Ti2CS [P6_3/mmc, No. 194] by BEEF-vdW -> longitudinal sound speed c_l 8.73 km s⁻¹, speed of sound (shear) 5.35 km s⁻¹, Debye temp. 755 K [experiment: longitudinal speed of sound = 8180 m/s (polycrystal), transverse speed of sound = 5.2 km/s (hexagonal 211 MAX phase, ceramic, 300 K, ultrasonic echo-pulse), Debye temperature = 765 K (hexagonal 211 MAX phase, ceramic, calorimetric, specific heat)]
indium antimonide by PBE0 -> Debye temp. 211 K [experiment: Debye temperature = 205 K (zincblende, from elastic constants, referred to 0 K)]
cubic GeTe [Fm-3m] by r²SCANh -> calculated min. direct gap 0.41 eV
cerium vanadate [I4_1/amd, No. 141] by PBE0 -> calculated energy gap 2.95 eV [experiment: band gap = 1.8 eV (powder, diffuse reflectance)]
rutile titanium dioxide [P4_2/mnm, No. 136] by LAK -> cell parameter a 4.626 angstrom, length of lattice vector c 2.976 angstrom [experiment: a = 4.594, c = 2.959 Å (rutile)]
Cu2CoSnS4 [I-42m] by HSEsol -> calculated min. direct gap 1.72 eV
MgO [Fm-3m] by r²SCAN+D4 -> V/N 9.2 Å^3/atom [experiment: volume = 9.34 Å³/atom (diffraction)]
GdRh [Pm-3m] by vdW-DF2 -> longitudinal sound speed c_l 3.57 km s⁻¹, speed of sound (shear) 1.60 km s⁻¹, Debye temp. 190 K [experiment: Debye temperature = 198 K (CsCl type, polycrystal, calorimetric, heat pulse calorimetry)]
rock-salt PbTe [Fm-3m] by rVV10 -> orientation-averaged shear modulus G 23.8 GPa, polycrystalline Young's modulus E 59.8 GPa, ν (polycrystalline) 0.256, stiffness matrix element C11 109 GPa, stiffness matrix element C12 7.0 GPa, stiffness matrix element C13 7.0 GPa [experiment: shear modulus = 21.1 GPa (300 K, ultrasonic pulse-echo), Young's modulus = 56.9 GPa, Poisson's ratio = 0.28 (300 K, ultrasonic pulse-echo), C11 = 107.95 GPa (single crystal, 303.2 K), C12 = 7.64 GPa (altaite, 298 K)]
orthorhombic lanthanum indate by optB86b-vdW -> cell parameter a 5.974 angstrom, lattice parameter b 8.255 angstrom, length of lattice vector c 5.731 angstrom [experiment: a = 5.938, b = 8.214, c = 5.723 Å (295 K, X-ray diffraction, on the paper's own axes)]
Fe2VSn [Fm-3m, No. 225] by r²SCAN0 -> V/N 15.2 Å^3/atom [experiment: volume = 13.23 Å³/atom (diffraction)]
CeB4 [P4/mbm] by revPBE -> local spin moment on Ce 0.00 Bohr magnetons
rutile manganese(II) fluoride by SCAN -> cell parameter a 4.847 angstrom, length of lattice vector c 3.290 angstrom [experiment: a = 4.87, c = 3.31 Å (tetragonal)]
M'-yttrium tantalate [P2/c, No. 13] by HSEsol -> calculated energy gap 5.69 eV [experiment: optical gap = 5.1 eV (at an unstated temperature, from absorption and luminescence, on a powder)]
Cr [Im-3m] by optB86b-vdW -> V/N 11.4 Å^3/atom [experiment: volume = 11.99 Å³/atom (diffraction)]
calcite (calcium carbonate) by optB88-vdW -> compression modulus 82 GPa [experiment: bulk modulus = 69 GPa (calcite, 298 K)]
sylvanite AgAuTe4 by optB86b-vdW (remark: without LO-TO splitting) -> highest optical phonon frequency at Γ 163 cm^-1 [experiment: highest zone-centre phonon = 158 cm⁻¹ (300 K, polarized Raman)]
Ba5Nb4O15 [P-3m1, No. 164] by PBE+D3 (remark: of the electrons alone, at long wavelengths) -> RI 2.24, birefringence 0.140
L12 uranium trialuminide by GGA-PBE -> heat of formation -0.16 eV per atom [experiment: formation enthalpy = -114.3 kJ/mol]
iron orthosilicate [Pnma, No. 62] by r²SCAN+D3 (remark: D3 may have made this false) -> V/N 10.9 Å^3/atom [experiment: volume = 10.78 Å³/atom (296 K, diffraction)]
europium titanate [Pm-3m, No. 221] by BLYP (remark: in its own antiferromagnetic order) -> magnetization M 0.00 μB per atom [experiment: EuTiO3 (I4/mcm): saturation moment per atom = 1.386 μB (powder, in a saturating field, 1.3 K, saturation magnetisation above 1.4 T)]
B2 cesium bromide by revPBE+D3 -> orientation-averaged shear modulus G 7.56 GPa, polycrystalline Young's modulus E 18.8 GPa, ν (polycrystalline) 0.240, stiffness matrix element C11 26.2 GPa, stiffness matrix element C12 4.9 GPa, stiffness matrix element C13 4.9 GPa [experiment: shear modulus = 8.8 GPa (cubic, polycrystal, 293 K), Young's modulus = 23.4 GPa (polycrystal, 220 K, Hill average computed from single-crystal elastic constants), Poisson's ratio = 0.266 (CsCl structure, 293 K, Hill average of single-crystal constants, ultrasonic pulse), C11 = 30.7 GPa (CsCl type, single crystal, 298 K), C12 = 7.8 GPa (single crystal, 298 K, adiabatic)]
trippkeite (copper(II) metaarsenite) by PBE+D3 -> cell parameter a 8.698 angstrom, length of lattice vector c 5.612 angstrom [experiment: a = 8.57 Å (trippkeite, X-ray powder diffraction)]
MoSi2-type OsAl2 by r²SCAN -> cohesion energy 5.72 eV per atom